First-principles data

PBE+D3(BJ) gives ReSTe (P-6m2) an average volume per atom of 20.0 Å3/atom. Experimentally, ReSTe (F-43m) has a volume of 21.11 Å³/atom (296 K, diffraction).
r2SCAN predicts that a sheet of Zr2S3Se has a conduction band minimum below the vacuum level of 5.30 eV.
r2SCAN predicts that CdClGaS2 (P2/m) has an average volume per atom of 23.2 Å3/atom.
PBE predicts that CHf4N4Zr (R3m) (ε_biax = +2% in the (0001) plane, all other strains zero) has a ⟨d_NN⟩ of 2.303 Å, a minimum distance from N to its nearest neighbors of 2.278 Å and a first-shell N bond distance (max.) of 2.356 Å.
LDA gives B3N2P (Cm) ([010] axis strained by +2.4%, remaining dimensions unchanged) a m_e* of 0.47 m_e.
PBE predicts that GeMg2O4 (P-3m1) (-1% biaxial strain parallel to (0001)) has an energy relative to the unstrained structure of 1.785 meV atom⁻¹ and an average in-plane stress (tensile positive) of -2.222 GPa.
LDA predicts that ordered GaTe0.5Se0.5 (R3m) (-1% biaxial strain parallel to (0001)) has an average volume per atom of 25.9 Å3/atom.
revPBE gives Ge6Si5Sn (Pmm2) (remark: doubtful: the gap is so narrow that the bands may be inverted) a directional harmonic mean hole mass ⟨1/m_h*⟩⁻¹ of 0.151 m_e.
optB86b-vdW gives MoS2Se2W (P3m1) (ε_biax = +1.5% in the (0001) plane, all other strains zero) a directional harmonic mean hole mass ⟨1/m_h*⟩⁻¹ of 0.740 m_e.
PET-OMat-S (machine-learned potential) gives HfN5NbTi3 (I4mm) (remark: without LO-TO splitting) a highest phonon wavenumber at q = 0 (without LO–TO splitting) of 602 cm^-1.
PBEsol gives Ba2VNbO6 (P4/mmm) (-1.5% uniaxial strain along [001]) an average volume per atom of 12.9 Å3/atom.
PBE+D3 predicts that ordered In0.5Ga0.5Se (P-6m2) has a formation enthalpy of -0.57 eV atom⁻¹.